Computed values

crystal, space group, case, theory, remark, result, measured
tetragonal cobalt nickel iron nitride CoNiFe14N4, "I4/mmm, no. 139", -, r²SCAN, -, N(E) within ~0.4 eV of EF 0.674 states/eV per atom; spin polarization ratio near the Fermi energy -74.47 %; maximum atom-resolved spin moment 3.084 μB, -
monoclinic ordered SnS1.5Se0.5, "Cm, no. 8", "2D slab, 2-layer stack", PBEsol+D3(BJ), -, computed lowest direct bandgap 0.989 eV, -
CdI2-type HfSe2, -, -, LDA, -, computed E_gap 0.21 eV, band gap 1.1 eV
hexagonal titanium molybdenum nitride TiMoN2 (11-20), "P-6m2, no. 187", 8.5 Å thick film, PBEsol, -, workfunction 4.10 eV, -
cubic ordered NaTa0.5Nb0.5O3, "Fm-3m, no. 225", -, PBE, -, average volume per atom 12.6 Å³ per atom, -
orthorhombic TiTaAl4 intermetallic, "Amm2, no. 38", "neutral Al vacancy (site 3 of 4), 36 atoms per supercell", rSCAN, -, N(E) within ~0.4 eV of EF 0.405 states/eV per atom, -
cryolite-type Na3ScCl6 (010), -, 3.6 Å thick film, r²SCAN, -, ionization energy 7.03 eV, -
trigonal yttrium aluminum germanide YAl2Ge2, "P-3m1, no. 164", "Si dopant on a Ge site, 1 out of 12", PBE, -, energy of substitution 0.06 eV, -
trigonal TaMoS3Se, "P3m1, no. 156", "As dopant on a S site (site 2 of 3), doped with 16.7% arsenic", r²SCAN, doubtful, N(E) within ~0.4 eV of EF 0.522 states/eV per atom, -
tetragonal lead tin titanium oxide Pb2SnTiO6 (100), "I4/m, no. 87", 11.4 Å thick film, PBEsol, -, ionization energy 5.90 eV, -
Au5CuSn6, C2/m, "(100) surface, 6.6 Å film", PBEsol, doubtful, N(E) within ~0.2 eV of EF 0.336 states/eV per atom, -
zinc-blende ZnS (110), -, 9.5 Å thick film, PBE0@PBE, -, ionization energy 7.24 eV, "ionisation energy 7.5 eV ((110) face, photoemission)"
Na2H6SeSO10, P1, "K substituting for Na (site 1 of 2), 1 in 4", HSE06, -, computed widest band gap in the vicinity of the Fermi level 6.118 eV; computed gap between the highest occupied and lowest unoccupied levels 6.118 eV, -
tetragonal barium calcium tungsten oxide Ba2CaWO6, "I4/m, no. 87", "neutral Ba antisite on the Ca site, vs. pure elements, 40 atoms/cell", PBEsol, -, energy of formation 2.55 eV, -
monoclinic ordered Ge0.375Si0.625, "C2/c, no. 15", -, PBE, -, computed widest band gap in the vicinity of the Fermi level 0.591 eV; computed gap between the highest occupied and lowest unoccupied levels 0.591 eV, -
orthorhombic TaWMo intermetallic, "Cmmm, no. 65", -, PBE, -, N(E) within ~0.2 eV of EF 0.470 states/eV per atom, -
rhombohedral ordered Sn0.5Ge0.5S0.5Te0.5 (11-20), "R3m, no. 160", 8.2 Å thick film, PBEsol, -, electron affinity χ 4.06 eV, -
L12 Fe3Ge (111), -, 4.2 Å thick film, r²SCAN, -, magnetization M 2.05 μB/atom, -
TaP, P-6m2, "(11-20) surface, 9.9 Å film", PBE, doubtful: it includes the strain energy of another functional's geometry, surface energy 2.64 J/m^2, -
MoTeSe, -, sheet, PBE, -, workfunction 4.66 eV, -
L12 ScPt3, Pm-3m, "Li substituting for Pt, 16.7% Li", r²SCAN, doubtful, N(E) within ~0.4 eV of EF 0.301 states/eV per atom, -
monoclinic GeSi2N4 (010), "P2_1/m, no. 11", 5.9 Å thick film, HSE06, -, computed E_gap 2.85 eV, -
orthorhombic GeS, "Pnma, no. 62", "2D slab, 1-layer-thick film", HSE06@PBE, -, electron affinity χ 3.03 eV, GeS (Pnma): electron affinity 4.11 eV (photoemission ionisation energy minus band gap)
tetragonal potassium lanthanum titanium oxide KLaTi2O6, "P4/mmm, no. 123", "Sb dopant on a Ti site, doped with 25% antimony", RPBE, "doubtful: the moment doesn't fit the electron count, so bands are partly filled on this k-mesh", net spin magnetic moment per cell 0.875 μB; maximum atom-resolved spin moment 0.276 μB, -